| Formula | Symmetry | Case | Functional | Remark | Result | lab value |
|---|---|---|---|---|---|---|
| trigonal ordered Ge<sub>1.5</sub>Si<sub>1.5</sub>N<sub>4</sub> | P3 | ε<sub>biax</sub> = +3% in the (11-20) plane, all other strains zero | GGA-PBEsol | doubtful | energy relative to the unstrained cell 28.46 meV/atom | - |
| hexagonal Co<sub>2</sub>Au | P6<sub>3</sub>/mmc | pressure: 6 GPa | WC | - | density of states within about 0.2 eV of the Fermi level 1.491 states/eV per atom; spin polarisation near the Fermi level -78.78 %; largest spin moment on one atom 1.811 μB | - |
| hexagonal ordered Pd<sub>2</sub>Si<sub>0.5</sub>Ge<sub>0.5</sub> | P-6m2 | - | optB86b-vdW | - | density of states within about 0.2 eV of the Fermi level 0.481 states/eV per atom | - |
| trigonal TaSiC<sub>2</sub> | P3m1 | - | MACE-MPA-0 (machine-learned potential) | - | bulk modulus 179 GPa | - |
| Ag3Cu3N2 | P-4m2 | - | PET-OMat-S (machine-learned potential) | without LO-TO splitting | highest zone-center phonon frequency 693 cm-1 | - |
| rhombohedral ScInGa<sub>2</sub>O<sub>6</sub> | R3 | R3 configuration, 100% heteroatomic pairs | GGA-PBEsol | - | energy relative to the R3 order with 54% unlike pairs -12.93 meV/atom | - |
| monoclinic CoAg<sub>2</sub>Cu | P2/m | - | GGA-PBEsol | - | formation energy 0.35 eV/atom | - |
| trigonal Ga<sub>2</sub>NP | P3m1 | - | AM05 | - | volume 15.5 Å³/atom | - |
| Cd4MgSe2Te3 | Imm2 | - | PET-OMAD-S (machine-learned potential) | - | formation energy -0.53 eV/atom | - |
| CuAuTe | Cmcm | - | r²SCAN | - | density of states within about 0.2 eV of the Fermi level 0.221 states/eV per atom | - |
| tetragonal HfSnSe<sub>4</sub> | P-4m2 | - | GGA-PBEsol | - | volume 24.3 Å³/atom | - |
| GaAl2Sb3 | Imm2 | - | GGA-PBEsol | - | calculated band gap 0.74 eV | - |
| HgZnNCl | P3m1 | - | PBE+D3(BJ) | without LO-TO splitting | highest zone-center phonon frequency 562 cm-1 | - |
| bcc iron | Im-3m | - | GGA-PBEsol | - | volume 10.8 Å³/atom | volume = 11.64 Å³/atom (10 K, diffraction) |
| AlB2-type TiB2 | P6/mmm | -1% biaxial strain in the (11-20) plane | RPBE | - | density of states within about 0.2 eV of the Fermi level 0.128 states/eV per atom; energy relative to the unstrained cell 3.416 meV/atom; mean in-plane stress, positive in tension -6.366 GPa | - |
| HfSnS<sub>2</sub>Se<sub>2</sub> | - | 2D sheet, uniaxial Δa/a<sub>0</sub> = +0.5%, with a the shortest lattice vector | HSEsol | doubtful | ionization energy 6.41 eV | - |